Computed values

When C31H19N3 (Cc, monoclinic) (at a pressure of 3 GPa) is calculated with rVV10, the computed E_gap is 2.05 eV. When CoSn (Pm-3m, cubic) (constrained to the CoAl lattice) is calculated with DFT-HSE06, the computed E_gap is 0.00 eV. Experimentally, unstrained CoSn (P6/mmm) has a band gap of 0 eV (metallic, no gap). When Hf2Ni3Si4 (P-3m1, trigonal) (constrained to the Ti2Ni3Si4 lattice) is calculated with DFT-r2SCAN, the computed E_gap is 0.00 eV. We ran DFT-HSE06 on NbPd (P4/mmm, tetragonal) and found that its computed E_gap is 0.00 eV. When Ba2BiTaO6 (C2/m, monoclinic) (-1.5% strain applied along the [010] axis) is calculated with DFT-r2SCAN, the computed E_gap is 2.74 eV. As measured, Ba2BiTaO6 (R-3) has a band gap of 3.2 eV (film, 40 nm, optical absorption). When ZrAg5 (P4/mmm, tetragonal) is calculated with DFT-HSE06, the computed E_gap is 0.00 eV. We ran HSEsol+SOC on Ti3MoCo2Si3 (Amm2, orthorhombic) and found that its computed E_gap is 0.00 eV. We ran DFT-PBEsol on PbGeAs2 (I-42d, tetragonal) (at a pressure of 2 GPa) and found that its computed E_gap is 0.00 eV.